{"formula": "CaC2-type LuC2", "xc": "SCAN", "lattice constant a [Å]": 3.546, "lattice constant c [Å]": 6.011, "measured": "a = 3.563, c = 5.964 Å (diffraction)"}
{"formula": "orthorhombic Sb2Se3", "sg": "Pnma", "xc": "HSE06+D3", "volume [Å³ per atom]": 25.6, "measured": "volume = 26.92 Å³/atom (diffraction)"}
{"formula": "Ca2AlNbO6", "sg": "P2_1/c, no. 14", "xc": "r2SCAN", "volume [Å³ per atom]": 11.1}
{"formula": "famatinite-type Cu3SbSe4", "xc": "optB88-vdW", "elastic constant C33 [GPa]": 74.9, "elastic constant C44 [GPa]": 25.7, "elastic constant C66 [GPa]": 23.7}
{"formula": "tetragonal ADA (NH6AsO4)", "xc": "HSE06", "electronic permittivity": 2.34}
{"formula": "C15 HfV2", "sg": "Fd-3m, no. 227", "xc": "r²SCAN+rVV10", "remark": "in the listed cell's axes, as a mean over any domains of the calculated I4_122 structure", "elastic constant C11 [GPa]": 177, "elastic constant C12 [GPa]": 95.6, "elastic constant C13 [GPa]": 95.6, "elastic constant C33 [GPa]": 177, "elastic constant C44 [GPa]": 27.8, "elastic constant C66 [GPa]": 27.8, "measured": "C11 = 128 GPa (Laves C15, 200 K), C12 = 102 GPa (Laves C15, 200 K), C44 = 17 GPa (200 K, sound velocity)"}
{"formula": "EuBiW2O9", "sg": "Pnma, no. 62", "xc": "r²SCAN+D3", "volume [Å³ per atom]": 13.9, "measured": "volume = 13.99 Å³/atom (293 K, diffraction)"}
{"formula": "BaGd2ZnO5", "sg": "Pnma, no. 62", "xc": "r²SCAN+D3, with HSE06's ε∞", "static dielectric constant": 20.2, "measured": "static permittivity = 17.2 (ceramic, at 9.8 GHz)"}
{"formula": "Pb3Bi2S6", "sg": "Cmcm", "xc": "HSEsol", "volume [Å³ per atom]": 25.2, "measured": "volume = 25.89 Å³/atom (diffraction)"}
{"formula": "MgNi3C", "sg": "Pm-3m, no. 221", "xc": "PBE", "formation energy [eV per atom]": -0.14}
{"formula": "Cr2O3", "sg": "R-3c, no. 167", "xc": "r2SCAN", "isotropic shear modulus [GPa]": 119, "isotropic Young's modulus [GPa]": 304, "isotropic Poisson's ratio": 0.282, "elastic constant C11 [GPa]": 365, "elastic constant C12 [GPa]": 149, "elastic constant C13 [GPa]": 178, "measured": "shear modulus = 123.2 GPa (α-Al2O3 type (trigonal), single crystal, 293 K, Hill average, ultrasonic pulse), Young's modulus = 314 GPa (experimental value quoted through Pina et al.), Poisson's ratio = 0.276 (α-Al2O3 type (trigonal), single crystal, 293 K, Hill average, ultrasonic pulse), C11 = 374 GPa (eskolaite, 298 K), C12 = 148 GPa (single crystal), C13 = 175 GPa (single crystal)"}
{"formula": "columbite MnNb2O6", "xc": "r²SCAN+D3", "remark": "D3 may have made this false", "lattice constant a [Å]": 14.380, "lattice constant b [Å]": 5.748, "lattice constant c [Å]": 5.060, "measured": "a = 14.424, b = 5.761, c = 5.084 Å (diffraction, on the paper's own axes)"}
{"formula": "Ruddlesden-Popper Sr2TiO4", "sg": "I4/mmm", "xc": "B3LYP", "theoretical least direct gap [eV]": 4.01}
{"formula": "CaGa2O4", "sg": "Pna2_1, no. 33", "xc": "BLYP", "theoretical least direct gap [eV]": 2.94}
{"formula": "AlB2-type NbB2", "xc": "r2SCAN", "formation energy [eV per atom]": -0.75, "measured": "formation enthalpy = -60 kcal/mol (298 K)"}
{"formula": "Ba4Ru3O10", "sg": "Cmce, no. 64", "xc": "RPBE", "elastic constant C33 [GPa]": 111, "elastic constant C44 [GPa]": 43.2, "elastic constant C66 [GPa]": 30.8}
{"formula": "Ba2ZnV2O8", "sg": "P21/c", "xc": "r²SCANh", "formation energy [eV per atom]": -2.85}
{"formula": "Zn2MoO4(SeO3)", "sg": "P2_1, no. 4", "xc": "r²SCAN+rVV10", "formation energy [eV per atom]": -1.65}
{"formula": "PdPb2", "sg": "I4/mcm, no. 140", "xc": "revPBE", "volume [Å³ per atom]": 25.0, "measured": "volume = 22.95 Å³/atom (diffraction)"}
{"formula": "PdIn", "sg": "Pm-3m", "xc": "RPBE", "longitudinal speed of sound [km/s]": 3.62, "transverse speed of sound [km/s]": 1.59, "Debye temperature [K]": 199}
{"formula": "cubic V3Si", "xc": "vdW-DF3-opt2", "bulk modulus [GPa]": 205, "measured": "bulk modulus = 176 GPa (300 K)"}
{"formula": "1T-NiTe2", "sg": "P-3m1, no. 164", "xc": "LAK", "formation energy [eV per atom]": -0.14, "measured": "formation enthalpy = -21 kcal/mol (298 K)"}
{"formula": "hexagonal LaBr3", "case": "structure relaxed with r2SCAN+rVV10", "xc": "r²SCAN0", "theoretical least direct gap [eV]": 5.66, "measured": "optical gap = 5.4 eV (10 K, synchrotron luminescence excitation spectra)"}
{"formula": "AlVTe2O8", "sg": "P2_1/c, no. 14", "xc": "PBE+U", "formation energy [eV per atom]": -2.05}